ZrIr2In in Fm-3m, #225 by TM -> density of states within about 0.2 eV of the Fermi level 0.964 states/eV per atom, mean Fermi velocity 3.049 10⁵ m/s
OsSb2 in Pnnm by DFT (PBEsol) -> volume 21.3 Å³ per atom; vs experiment: volume 21.24 Å³/atom (298 K, diffraction)
Zn2PBr in I-42d, #122, -1.5% uniaxial strain parallel to [001] by r2SCAN meta-GGA -> volume 23.4 Å³ per atom
tetragonal silver gallium disulfide, (001) in-plane biaxial strain of -4.5%, no out-of-plane cell relaxation by GLLB-SC -> computed band gap 2.63 eV; vs experiment: unstrained AgGaS2 (I-42d): band gap 2.73 eV
LiZrRuAs in F-43m, #216 by DFT (PBEsol) -> bulk modulus 154 GPa
PdSnIn2 in Cmmm, #65 by PET-OMat-S (machine-learned potential) -> volume 25.7 Å³ per atom
Rb3AuI2 in Immm by PET-MAD-S 1.6 (machine-learned potential) -> volume 47.6 Å³ per atom
Sr5MgO6 in C2/m, #12, ε_biax = +3% in the (100) plane by PET-MAD-S 1.6+D3(BJ) (machine-learned potential) -> energy relative to the unstrained cell 16.38 meV/atom, mean in-plane stress, positive in tension 5.364 GPa